Calculated properties

We ran PBE on hexagonal V2Mn3Ga3 [P63/mcm] and found that its unit-cell parameter a is 7.376 Å and its lattice parameter c is 4.975 Å. When tetragonal Mn3CoNi8 [P4/mmm] is calculated with LDA, the unit-cell parameter a is 3.436 Å, the lattice parameter c is 10.42 Å, the density ρ is 9.355 g cm⁻³, the mean NN distance is 2.430 Å, the d_min(Mn–first shell) is 2.430 Å and the maximum first-shell bond length around manganese is 2.450 Å. We ran PBEsol on monoclinic CoCu [P2/m] and found that its unit-cell parameter a is 4.393 Å, its b-axis lattice constant is 2.444 Å, its lattice parameter c is 8.201 Å, its density ρ is 9.353 g cm⁻³, its mean NN distance is 2.427 Å and its conventional unit cell angle β is 98.90 °. When tetragonal AgAu2N [P4/mmm] is calculated with PBEsol (remark: doubtful), the unit-cell parameter a is 4.186 Å and the d_min(N–first shell) is 2.093 Å. We ran PBEsol on 2H-CuAlO2 (+2.4% (0001) biaxial strain) and found that its unit-cell parameter a is 2.919 Å, its lattice parameter c is 11.20 Å, its density ρ is 4.925 g cm⁻³, its mean NN distance is 1.873 Å, its d_min(Cu–first shell) is 1.853 Å and its maximum first-shell bond length around copper is 1.853 Å. Experiment gives unstrained CuAlO2 (P63/mmc) a = 2.858, c = 11.293 Å (diffraction). Experiment gives unstrained CuAlO2 (rhombohedral, R-3m) a density of 5.104 g/cm³ (X-ray). We ran PBEsol on tetragonal ordered In0.5Ga0.5Se [P4/mmm] (+1.5% (001) biaxial strain) and found that its unit-cell parameter a is 4.032 Å, its lattice parameter c is 5.568 Å, its density ρ is 6.281 g cm⁻³, its mean NN distance is 2.784 Å, its d_min(Se–first shell) is 2.784 Å and its maximum first-shell bond length around selenium is 2.851 Å. We ran PBE on B2 CaHg and found that its unit-cell parameter a is 3.801 Å, its density ρ is 7.280 g cm⁻³ and its mean NN distance is 3.291 Å. In experiments on CaHg (Pm-3m), a = 3.759 Å (CsCl type). When KScSn2O6 [Pmm2] is calculated with PBE, the unit-cell parameter a is 3.450 Å, the b-axis lattice constant is 7.819 Å, the lattice parameter c is 5.212 Å, the density ρ is 4.931 g cm⁻³, the mean NN distance is 2.097 Å and the d_min(Sn–first shell) is 1.988 Å. When rhombohedral ordered Al0.5Ga1.5O3 [R3] (+1% (0001) biaxial strain) is calculated with PBE, the unit-cell parameter a is 5.045 Å, the lattice parameter c is 13.41 Å, the density ρ is 5.598 g cm⁻³, the mean NN distance is 1.937 Å, the d_min(Al–first shell) is 1.909 Å and the maximum first-shell bond length around aluminum is 1.994 Å. When wurtzite CdTe [P63mc] (+1% uniaxial strain parallel to [1-100]) is calculated with PBEsol, the unit-cell parameter a is 4.598 Å, the lattice parameter c is 7.478 Å, the density ρ is 5.865 g cm⁻³, the mean NN distance is 2.803 Å, the d_min(Te–first shell) is 2.803 Å and the maximum first-shell bond length around tellurium is 2.808 Å. When unstrained CdTe (wurtzite, P63mc) is measured, a = 4.57, c = 7.47 Å (298 K) and the density is 5.9 g/cm³ (300 K). When tetragonal TiVO4 [I-4m2] (+0.5% uniaxial strain parallel to [001]) is calculated with PBE, the unit-cell parameter a is 3.765 Å, the lattice parameter c is 9.610 Å, the density ρ is 3.970 g cm⁻³, the mean NN distance is 1.927 Å, the d_min(V–first shell) is 1.920 Å and the maximum first-shell bond length around vanadium is 1.955 Å. We ran r²SCAN on orthorhombic SnWO5 [Pmm2] (pressurized to 8 GPa) and found that its unit-cell parameter a is 3.776 Å, its b-axis lattice constant is 13.20 Å, its lattice parameter c is 3.778 Å, its density ρ is 6.747 g cm⁻³ and its mean NN distance is 1.869 Å.